La4AgAuSn4 [Cm]; PET-OMAD-S (machine-learned potential); bulk modulus B_0: 63 GPa
Ti3VO8 [Immm], under biaxial strain of +1.5% in the (100) plane; DFT (PBEsol); net spin moment: 0.08 μ_B/atom
ordered Pd3Te0.5Se3.5 [Cm]; rVV10; volume: 21.2 Å³/atom
GeSbTe3 [P21/m]; r2SCAN+rVV10; volume: 30.4 Å³/atom
Zr3S2Te2Se2 [P1], 40% unlike-species pairs, P1 ordering; GAM (remark: doubtful: it includes the strain energy of another functional's geometry); energy measured from that of the P1 ordering with an unlike-pair fraction of 67%: -0.591 meV atom⁻¹
MgHf3Pt2 [P4/mmm]; hybrid DFT (HSE06); calculated band gap: 0.00 eV
Li2SrGeSe4 [I-42m]; DFT (PBEsol); direction-averaged hole mass m_h (harmonic mean): 0.577 m0; median of the energy distribution of optical transitions: 5.138 eV
RbAgSiH6 [P312]; DFT-LDA (remark: without LO-TO splitting); ω_max(Γ): 1670 cm-1
MgZnPt3Si [R3m]; PET-OMAD-S (machine-learned potential); bulk modulus B_0: 168 GPa
PbGe3Te4 [Pm]; hybrid DFT (HSE06); energy relative to the R3m ordering: -14.80 meV atom⁻¹
Cs2K3AuO2Te [P-4m2], constrained to the K3Rb2AuO2Te lattice; r2SCAN+D3(BJ)-ATM; calculated minimum vertical band gap: 1.552 eV
CaCdCu4O6 [Pmm2], under biaxial strain of +1% in the (001) plane; vdW-DF3-opt1; density of states N(E) averaged over approximately E_F ± 0.4 eV: 0.292 states/eV per atom
Ti3V2N4 [C2/m], at 4 GPa; PET-MAD-S 1.6 (machine-learned potential); volume: 9.7 Å³/atom
FeNi3Pt4 [I4/mmm]; EAM (force field); volume: 12.7 Å³/atom
RuInO4 [P21/c]; DFT (PBEsol) (remark: doubtful); enthalpy of formation: -1.19 eV atom⁻¹
WSn3S2Se6 [P3m1]; rev-vdW-DF2; enthalpy of formation: -0.18 eV atom⁻¹
RhPdBi [P4/nmm]; SCAN+rVV10; volume: 18.4 Å³/atom
CrIrZn4 [C2/m]; PET-OMat-S (machine-learned potential) (remark: not the ground state); Θ_D (elastic): 356.5 K
Rb2TeCl4Br2 [I4/mmm], -0.8% uniaxial strain along [110]; hybrid DFT (HSE06); calculated band gap: 2.99 eV
Sn2PtSe6 [C2/m], under biaxial strain of +2% in the (001) plane; hybrid DFT (HSE06); calculated band gap: 0.92 eV
GaB2N3 [P-6m2], constrained to the AlB2N3 lattice; r2SCAN+rVV10; density of states N(E) averaged over approximately E_F ± 0.4 eV: 0.170 states/eV per atom
TaNbSe5 [C2/m]; hybrid DFT (HSE06); calculated band gap: 0.00 eV
ZrTiSnS6 [R-3], R-3 order with 100% unlike pairs; HSE06+D3; calculated band gap: 1.26 eV
Ti3Mo5 [P4/mmm], constrained to the Ti3Co5 lattice; DFT (r2SCAN); c33: 644.3 GPa; c44: 58.88 GPa; Poisson's ratio (Voigt–Reuss–Hill average): 0.390; polycrystalline longitudinal sound velocity: 7.286 km/s; v_t (polycrystal): 3.099 km/s; Θ_D (elastic): 446.0 K
YFe2NiGa4 [R-3m]; SevenNet-l3i5 (machine-learned potential); volume: 15.3 Å³/atom
IrCu4Ag4 [I4/mmm]; hybrid DFT (HSE06); enthalpy of formation: 0.21 eV atom⁻¹
CO2 [Pa-3]; rVV10; volume: 13.6 Å³/atom; vs expt.: volume = 14.82 Å³/atom (150 K, diffraction)
Ca2AgSbS4 [Cmmm]; DFT (r2SCAN); calculated band gap: 0.54 eV
InGa3N3As [R3m]; hybrid DFT (HSE06) (remark: doubtful: it includes the strain energy of another functional's geometry); enthalpy of formation: -0.28 eV atom⁻¹
body-centered tetragonal NbO2 [I41/a], under biaxial strain of -0.5% in the (001) plane; DFT (r2SCAN); strain energy per atom: 0.643 meV atom⁻¹; mean in-plane normal stress in the tension-positive convention: -1.765 GPa
ordered Cd0.2Zn0.8O [Immm], +4.5% strain applied along the [010] axis; DFT (PBEsol) (remark: doubtful: the gap is so narrow that the bands may be crossed or inverted); calculated minimum vertical band gap: 0.125 eV
AuInTeSe [P4mm]; PBEsol+D3; density of states N(E) averaged over approximately E_F ± 0.2 eV: 0.419 states/eV per atom